DFT results

According to PBEsol, a neutral missing silicon atom (next to 3 Pd, 2 Si and 4 Ti) in TiPdSi₂ in Pmc2₁ (32-atom cell, μi = μi(pure element)) has a defect formation energy of 1.2 eV.

According to LDA, a (001)-oriented Sc₂AlN₃ surface in Immm (t_film = 9.2 Å) has an ionization energy of 3.6 eV.

According to PBE, indium(III) arsenide (remark: doubtful: the k-mesh, or the interpolation on it, may be too coarse) has a Voigt–Reuss–Hill shear modulus of 18.84 GPa, a Hill Young's modulus EH of 50.05 GPa, a C11 of 66.38 GPa, a C12 of 39.71 GPa, a C44 of 23.75 GPa and a νH of 0.328. Measurements on it find a shear modulus of 28 GPa, a Young's modulus of 74 GPa, a C11 of 83.3 GPa, a C12 of 45.3 GPa (cubic, 298 K), a C44 of 39.6 GPa and a Poisson's ratio of 0.282 (isotropic average of measured elastic constants).

At the PBEsol level, a neutral Ru vacancy in Ba3ZrRu2O9 in P63/mmc (30-atom cell) shows an average outward displacement of the defect's nearest neighbors of 0.097 angstrom and a max. displacement of host atoms of 0.533 angstrom.

At the LAK level, an iron-for-zinc substitution (next to 2 S and 2 Se) in Mg₃Zn₃S₂Se₄ in P4̄m2 (16.7% Fe-doped) (remark: doubtful) shows a theoretical widest DOS gap near the Fermi level EF of 0.918 eV.

At the PBEsol level, a (101̄0)-oriented ScAlN₂ surface in R3̄m (t_film = 4.4 Å) (remark: doubtful: it includes the strain energy of another functional's geometry) shows a specific surface energy of 3.0 J/m².

At the PBE level, a (100)-oriented SrZnPF surface in P4/nmm (t_film = 4.0 Å) shows a mean nearest-neighbour (NN) spacing of 2.379 angstrom, a slab thickness d between the centres of the outermost atoms of 2.679 angstrom and a shortest interatomic distance of 2.370 angstrom.

At the PBEsol level, SnGeSiN₄ in I2₁2₁2₁ shows a cell length a of 6.800 angstrom, a lattice parameter b of 6.939 angstrom and a unit-cell parameter c of 6.989 angstrom.